DFT results

DFT (PBE) run on gamma-copper(I) bromide [F-43m], at 0.5 GPa finished: average volume per atom = 23.2 Å³/atom [experiment: CuBr (F-43m) at ambient pressure: volume 23.03 Å³/atom (diffraction)]
PET-OMAD-S (machine-learned potential) run on RbO3Br [R3m], -0.5% biaxial strain in the (0001) plane finished: average volume per atom = 17.7 Å³/atom
r2SCAN+SOC run on WNbC [P4/nmm] finished: average volume per atom = 13.1 Å³/atom
r2SCAN meta-GGA run on W3Ta [Pm-3m] finished: average volume per atom = 16.8 Å³/atom
optB88-vdW run on AlBN2 [R3m], +0.8% biaxial strain in the (0001) plane finished: average volume per atom = 8.4 Å³/atom
DFT (PBEsol) run on rock-salt lanthanum antimonide, -1% biaxial strain in the (001) plane finished: average volume per atom = 33.0 Å³/atom [experiment: unstrained LaSb (Fm-3m): volume 34.35 Å³/atom (diffraction)]
DFT (PBEsol) run on W2Ge3 [I4/mmm] finished: average volume per atom = 15.0 Å³/atom
PET-OMat-S (machine-learned potential) run on zinc-blende beryllium sulfide finished: average volume per atom = 14.5 Å³/atom
DFT (PBEsol) run on rock-salt NbC [Fm-3m], +3% biaxial strain in the (001) plane finished: average volume per atom = 11.6 Å³/atom [experiment: unstrained NbC (Fm-3m): volume 11.16 Å³/atom (diffraction)]
WC run on Ba2PdO3 [Immm] finished: average volume per atom = 17.2 Å³/atom [experiment: volume 17.39 Å³/atom (diffraction)]
r2SCAN meta-GGA run on barium [Im-3m] finished: average volume per atom = 65.3 Å³/atom [experiment: volume 63.44 Å³/atom (300 K, diffraction)]
DFT (PBE) run on Co6TiTa [P-6m2] finished: average volume per atom = 11.7 Å³/atom
PBE+SOC run on B2 ScRu [Pm-3m] finished: average volume per atom = 16.6 Å³/atom [experiment: volume 16.43 Å³/atom (diffraction)]
GFN1-xTB (tight binding) run on 2H-germanium carbide, +1% biaxial strain in the (0001) plane finished: average volume per atom = 12.6 Å³/atom
DFT (PBE) run on NiAs-type SnPt [P6_3/mmc] finished: average volume per atom = 21.2 Å³/atom [experiment: volume 19.91 Å³/atom (diffraction)]
Vashishta (force field) run on α-quartz silica [P3_121], +3% biaxial strain in the (0001) plane finished: average volume per atom = 13.1 Å³/atom [experiment: unstrained SiO2 (P3221): volume 12.57 Å³/atom (diffraction)]
r2SCAN meta-GGA run on platinum, +2.4% biaxial strain in the (001) plane finished: average volume per atom = 15.5 Å³/atom [experiment: unstrained Pt (Fm-3m): volume 15.09 Å³/atom (diffraction)]
DFT (PBEsol) run on face-centered cubic lead finished: average volume per atom = 30.0 Å³/atom [experiment: volume 30.32 Å³/atom (diffraction)]
DFT (PBEsol) run on AlMo3 [Immm] finished: average volume per atom = 15.1 Å³/atom
DFT-LDA run on ordered CuIn0.5Al0.5O2 [R-3m] finished: average volume per atom = 11.5 Å³/atom
SCAN run on Ta2CSi [Pmm2] finished: average volume per atom = 14.2 Å³/atom
DFT (PBE) run on AlNb2C MAX phase [P6_3/mmc] finished: average volume per atom = 14.7 Å³/atom
DFT (PBEsol) run on NaCl-type indium phosphide finished: average volume per atom = 20.3 Å³/atom [experiment: InP (F-43m): volume 25.41 Å³/atom (diffraction)]
Stillinger-Weber (force field) run on zinc selenide, at 1 GPa finished: average volume per atom = 22.4 Å³/atom [experiment: ZnSe (F-43m) at ambient pressure: volume 22.55 Å³/atom (diffraction)]